Compound & Symmetry & System & Method & Remark & Result & experiment \\
\hline
C14 HfFe2 & - & P = 15 GPa & DFT-PBEsol & - & density of states within about 0.4 eV of the Fermi level 1.072 states/eV per atom; spin polarisation near the Fermi level -8.48 %; largest spin moment on one atom 1.402 μB & - \\
cubic MgAuAl & No. 216 & constrained to the LuAuAl lattice & DFT-PBE & without LO-TO splitting & highest zone-center phonon frequency 195 cm-1 & - \\
hexagonal K3Cl2I & No. 187 & P = 4 GPa & DFT (LDA) & without LO-TO splitting & highest zone-center phonon frequency 237 cm-1 & - \\
rhombohedral Sc6InN7 & No. 166 & +2% (0001) biaxial strain & DFT-PBE & - & calculated smallest direct gap 1.270 eV & - \\
monoclinic TiMoN2 & No. 9 & +0.75% (100) biaxial strain & PET-OMat-S (machine-learned potential) & - & energy relative to the unstrained cell 2.134 meV/atom; mean in-plane stress, positive in tension 4.355 GPa & - \\
monoclinic InAlO3 & No. 8 & - & mBJ & - & calculated smallest direct gap 3.930 eV & - \\
Au9Ag2NiIn3 & P3m1 & - & MACE-MPA-0 (machine-learned potential) & - & elastic constant C11 95.22 GPa; elastic constant C12 91.05 GPa; elastic constant C13 66.41 GPa; elastic constant C33 105.8 GPa; elastic constant C44 8.83 GPa & - \\
hexagonal BaAg5 & No. 191 & -0.8% (0001) biaxial strain & DFT-PBEsol & - & volume 21.5 Å³/atom & unstrained BaAg5 (P6/mmm): volume = 22.42 Å³/atom (diffraction) \\
rhombohedral InBN2 & No. 160 & - & DFT-PBE & - & volume 10.8 Å³/atom & - \\
hexagonal ordered Zr2Al0.5In0.5 & No. 187 & - & DFT-PBE & - & density of states within about 0.2 eV of the Fermi level 1.001 states/eV per atom & - \\
cubic Ti3Mn & No. 221 & - & DFT-PBEsol & - & density of states within about 0.2 eV of the Fermi level 1.666 states/eV per atom; mean Fermi velocity 2.869 10⁵ m/s; spin polarisation near the Fermi level -0.83 %; largest spin moment on one atom 2.190 μB & - \\
WMoSeTe3 & - & sheet & DFT-r2SCAN & doubtful & ionization energy 4.88 eV & - \\